With r²SCAN, we obtain for Rb2NaLiZn2O4 (space group Cm, No. 8) (remark: without LO-TO splitting) a highest-frequency Γ mode without LO–TO splitting of 608 cm-1.
With B3LYP, we obtain for CaCdAsCl (space group R-3m, No. 166) a calculated Eg of 2.19 eV.
Calculations on TaWV2P4 (space group Fmm2, No. 42) with GGA-PBEsol yield a formation energy per atom of -0.85 eV/atom.
With PET-OMAD-S (machine-learned potential), we obtain for alpha-magnesium sulfate a bulk modulus B0 of 70 GPa. Measurements on MgSO4 (Cmcm) find a bulk modulus of 64.11 GPa (neutron powder diffraction to 6.4 GPa at room temperature).
With MACE-MPA-0 (machine-learned potential), we obtain for SrMgGa2 (space group Fm-3m, No. 225) a lowest zone-center optical phonon frequency (negative if imaginary) of 74.17 cm-1.
With GGA-PBEsol, we obtain for LaCo3Pd2 (space group Cmmm, No. 65) (-3% uniaxial strain along [010], other dimensions held) a near-Fermi-level density of states (DOS, window half-width ≈ 0.2 eV) of 1.006 states/eV per atom, a spin polarization ratio near the Fermi energy of -63.83 %, a largest on-site spin moment of 1.537 μB, an E(ε) − E(0) of 10.61 meV per atom and a uniaxial normal stress (compression negative) of -7.410 GPa.
Calculations on Pd5In2Cu (space group I4/mmm, No. 139) with HSE yield a calculated Eg of 0.00 eV.
Calculations on FeCo2Sn4 (space group I4/mmm, No. 139) with r²SCAN yield a magnetic moment of 0.42 μ_B/atom.
Calculations on SnGe2SiS8 (space group P-4, No. 81) with HSE yield a formation energy per atom of -0.46 eV/atom.
Calculations on RbMgTlF4 (space group I4mm) with r²SCAN+D3(BJ) yield a lowest zone-center optical phonon frequency (negative if imaginary) of 55.58 cm-1, a mean clamped-ion dielectric constant of 2.651, a directionally averaged long-wavelength refractive index of 1.628 and a Δn (ne − no) of -0.054.
Calculations on Zn2Si2P3As (space group C2, No. 5) with r²SCAN yield a V/N of 19.5 Å³ per atom.
With HSE, we obtain for disodium cyanamide (space group C2/m, No. 12) a calculated direct band gap of 4.421 eV.